According to DFT (LDA), Hf2CrN in Immm (same cell size and shape as Hf2TiN) has a magnetic moment per atom of 0.33 μ_B/atom.
At the PET-OMAD-S (machine-learned potential) level, KBe2BO3F2 in R32 shows an average volume per atom of 11.9 Å3/atom. Experiment gives it a volume of 11.78 Å³/atom (diffraction).
According to r2SCAN+rVV10, BAlIn2N3P in Amm2 has an average volume per atom of 13.3 Å3/atom.
According to LAK, KNa2Au3SbAs in R3m has a formation energy per atom of -0.52 eV per atom.
According to BEEF-vdW, HfVSe2Te2 in P-6m2 (on the lattice of HfMoSe2Te2) has a mean density of states in a window of roughly ±0.2 eV centred on EF of 0.504 states/eV per atom, an electron spin polarization in an energy window around EF of 25.13 % and a largest local magnetic moment (spin contribution) of 1.232 μ_B.
According to DFT (r2SCAN), TiCo2Ge in Fm-3m (same cell size and shape as TiCo2Si) has a mean density of states in a window of roughly ±0.2 eV centred on EF of 0.204 states/eV per atom, a mean carrier speed at the Fermi energy of 4.269 10⁵ m/s, an electron spin polarization in an energy window around EF of 99.99 % and a largest local magnetic moment (spin contribution) of 1.147 μ_B.
According to MS0, NbP2 in C2/m has a formation energy per atom of -0.69 eV per atom.
At the MACE-MPA-0 (machine-learned potential) level, TiFe2Co2Au in Imm2 shows a transverse sound velocity vt of the polycrystalline aggregate of 2.713 km s⁻¹ and a θD^el of 384.2 K.
At the SevenNet-l3i5 (machine-learned potential) level, V2MoCo9 in P-3m1 shows a bulk modulus B of 273 GPa.
According to GW (G0W0@PBE), zinc-blende aluminum nitride (+2% biaxial strain in (001), no Poisson relaxation) has a calculated band gap Eg of 4.46 eV. When unstrained AlN (zincblende, F-43m) is measured, the band gap is 5.34 eV.
At the SevenNet-0 (machine-learned potential) level, ZrTaRh2 in P4/mmm (remark: doubtful: it relaxed to a cell whose proportions differ from the given one's by over 8%; without LO-TO splitting) shows a highest optical phonon frequency at Γ of 150 cm^-1.
According to PET-MAD-S 1.6 (machine-learned potential), AgIn2PS2 in I-4m2 has a bulk modulus B of 57 GPa.
At the SevenNet-l3i5 (machine-learned potential) level, MgY3O in Pmmm shows a formation energy per atom of -1.19 eV per atom.
According to DFT-PBEsol, Y2Sc in Cmcm has an electron-phonon coupling constant λ of 0.625 and a 300 K electron mean free path of 1.848 nm.
At the DFT-PBEsol level, ordered MgPb2Se2.5Te0.5 in P3m1 shows a calculated band gap Eg of 0.89 eV.
According to DFT-PBEsol, ordered Ga0.2Sc0.8N in I-4 has a θD^el of 479.2 K.